Task: estimate the DFT-PBEsol result for Sr3SiSe [Imma].
Answer: volume 36 Å³/atom

Q: What does DFT (r2SCAN) give for Rb3NiO2 (rubidium nickel oxide) [No. 136] (FM)?
A: The volume is 24 Å³/atom.

Q: What does DFT (r2SCAN) give for Mg2LuWO6 (magnesium lutetium tungsten oxide) [No. 12]?
A: The volume is 12 Å³/atom.

Task: estimate the DFT (r2SCAN) result for Hf4BP3 [No. 221] (at 3 GPa).
Answer: volume 17 Å³/atom

Task: estimate the GFN1-xTB (tight binding) result for TiSnPt2S8 [C2/m].
Answer: volume 19 Å³/atom

Task: estimate the DFT-PBEsol result for GaIn3S4Te2 [No. 8].
Answer: volume 28 Å³/atom

Q: What does DFT (r2SCAN) give for CoMn intermetallic [No. 62]?
A: The volume is 10 Å³/atom.

Experimentally, unstrained HgTe (F-43m) has a volume of 33.50 Å³/atom (diffraction).
Q: What does DFT-PBEsol give for HgTe [F-43m] (-2% biaxial strain in the (110) plane)?
A: The volume is 34 Å³/atom.

Q: What does DFT-PBEsol give for In4Sn4Bi3Sb (indium tin bismuth antimonide) [No. 215] (at 2 GPa)?
A: The volume is 31 Å³/atom.

Measurements on WO3 (P21/c) find a volume of 13.24 Å³/atom (diffraction).
Q: What does PET-OMat-S (machine-learned potential) give for WO3 [P6/mmm]?
A: The volume is 11 Å³/atom.

Q: What does PET-MAD-S 1.6 (machine-learned potential) give for PbGeSi [No. 164] (-2.4% equibiaxial strain in (0001))?
A: The volume is 26 Å³/atom.

Q: What does DFT (r2SCAN) give for In2PdCoZr2Mg2 [No. 115]?
A: The volume is 19 Å³/atom.

Q: What does PET-OMat-S (machine-learned potential) give for Cd3Hg2Se3Te2 [No. 160]?
A: The volume is 33 Å³/atom.

Task: estimate the rVV10 result for C2H6Se6 [No. 14].
Answer: volume 18 Å³/atom

Experiment gives URh2Si2 (I4/mmm) a volume of 16.08 Å³/atom (diffraction).
Task: estimate the MACE-MPA-0 (machine-learned potential) result for URh2Si2 (uranium rhodium silicide) [No. 69].
Answer: volume 17 Å³/atom

Q: What does MS-PBEl give for Bi2Sc4PSe [No. 123]?
A: The volume is 24 Å³/atom.

Experiment gives unstrained CuLaO3 (R-3c) a volume of 11.54 Å³/atom (diffraction).
Q: What does DFT-PBEsol give for rhombohedral perovskite CuLaO3 (+2% [11-20] uniaxial strain)?
A: The volume is 11 Å³/atom.

Task: estimate the SevenNet-0 (machine-learned potential) result for Ba4NiBiO8 (barium nickel bismuth oxide) [No. 65].
Answer: volume 17 Å³/atom

Task: estimate the hybrid DFT (HSE06) result for MnAl [Pm-3m] (+2.4% biaxial strain in the (001) plane) (remark: doubtful).
Answer: volume 15 Å³/atom

Q: What does r²SCAN+D3(BJ) give for AgSe2Br6 [No. 2] (at 1 GPa)?
A: The volume is 29 Å³/atom.

Task: estimate the r²SCAN+rVV10 result for Sn3TiS4Se4 [No. 6] (-1.5% [010] uniaxial strain).
Answer: volume 24 Å³/atom

Task: estimate the rev-vdW-DF2 result for 1T-chromium disulfide.
Answer: volume 17 Å³/atom

Task: estimate the SevenNet-0 (machine-learned potential) result for Pb2HfNbO6 (lead hafnium niobium oxide) [No. 123].
Answer: volume 14 Å³/atom

Experiment gives Si (Fd-3m) a volume of 20.02 Å³/atom (298 K, diffraction).
Q: What does DFT-PBEsol give for Si [Pm-3n]?
A: The volume is 14 Å³/atom.